First-principles data

* B1 Co1 Re1 [Pnma, no. 62]: r²SCAN atomic volume 10 Å³ per atom; vs measured: volume 9.94 Å³/atom (diffraction)
* Cd21 Pt1 Se22 [P1̄, no. 2]: HSE06 atomic volume 23 Å³ per atom
* O6 Ru1 Sr2 Ta1 [P2₁/c, no. 14]: r²SCAN atomic volume 13 Å³ per atom
* Be10 Se11 [C2/m, no. 12]: r2SCAN+rVV10 atomic volume 18 Å³ per atom
* Cu2 Ga3 Na1 [P4/nmm, no. 129]: r2SCAN+rVV10 atomic volume 18 Å³ per atom
* CsNaLu2Te4 [R-3m]: r2SCAN+rVV10 atomic volume 34 Å³ per atom
* Sc7Ta8N16 [R-3m]: r²SCAN atomic volume 11 Å³ per atom
* Hf2NbN3 [I4/mmm], no spin: r²SCAN atomic volume 11 Å³ per atom
* Ca1 Sr2 Zn2 [I4/mmm, no. 139]: r²SCAN atomic volume 32 Å³ per atom
* As2 Ga2 Mg6 Se5 [R3̄m, no. 166]: r2SCAN+rVV10 atomic volume 20 Å³ per atom
* Ni1 Si1 Zr1 [F4̄3m, no. 216]: r²SCAN atomic volume 16 Å³ per atom
* C2 Ge2 Ta1 Ti2 [P3̄m1, no. 164]: r²SCAN atomic volume 14 Å³ per atom
* O12 Pb3 Ti1 Zr2 [P2/c, no. 13]: r2SCAN+rVV10 atomic volume 13 Å³ per atom
* MgFe2O4 [P4122]: r²SCAN atomic volume 10 Å³ per atom; vs measured: volume 9.98 Å³/atom (diffraction)
* Ag2Pd2O7 [Fd-3m]: PBEsol atomic volume 11 Å³ per atom
* Ca1 In1 N1 [P4/nmm, no. 129]: r²SCAN atomic volume 18 Å³ per atom
* Mn1 Se1 [P6₃mc, no. 186]: r2SCAN+rVV10 atomic volume 25 Å³ per atom; vs measured: volume 24.70 Å³/atom (diffraction)
* C2 Cr1 V1 [R3̄m, no. 166]: r²SCAN atomic volume 9 Å³ per atom
* Dy(CN2)F [Cmcm]: r²SCAN atomic volume 12 Å³ per atom
* Ca2 O6 Sb1 V1 [Cmc2₁, no. 36]: r²SCAN atomic volume 15 Å³ per atom
* Cd1 Hf1 O8 Rb4 Y2 [P312, no. 149]: r2SCAN+rVV10 atomic volume 16 Å³ per atom
* Cu2 Ir2 Ni3 Pb1 [P4/nmm, no. 129]: r²SCAN atomic volume 15 Å³ per atom
* Ba5 I2 O9 Ru2 [P6₃mc, no. 186]: r2SCAN+rVV10 atomic volume 22 Å³ per atom
* Al1 Ca1 Na1 O6 Te1 [P2₁, no. 4]: r2SCAN+rVV10 atomic volume 11 Å³ per atom
* Ac3 Ga1 O1 [Pm3̄m, no. 221]: r²SCAN atomic volume 29 Å³ per atom
* Ag8 B8 Cu1 Gd1 Hg14 Se32 [P4̄, no. 81]: r2SCAN+rVV10 atomic volume 23 Å³ per atom
* Ca6TiO8 [Fm-3m]: HSE06 atomic volume 14 Å³ per atom
* Ni3CdInS2 [R-3m]: r2SCANh atomic volume 16 Å³ per atom
* Ti3W2C4N [Pmma]: r²SCAN atomic volume 10 Å³ per atom
* Ag1 O12 P3 Ti2 [R3̄c, no. 167]: HSE06 atomic volume 13 Å³ per atom
* Li1 N3 Si2 [Cmc2₁, no. 36]: r²SCAN atomic volume 10 Å³ per atom
* ordered MgTe₀.₂₅Se₀.₅S₀.₂₅ [Pmm2, no. 25]: r2SCAN+rVV10 atomic volume 27 Å³ per atom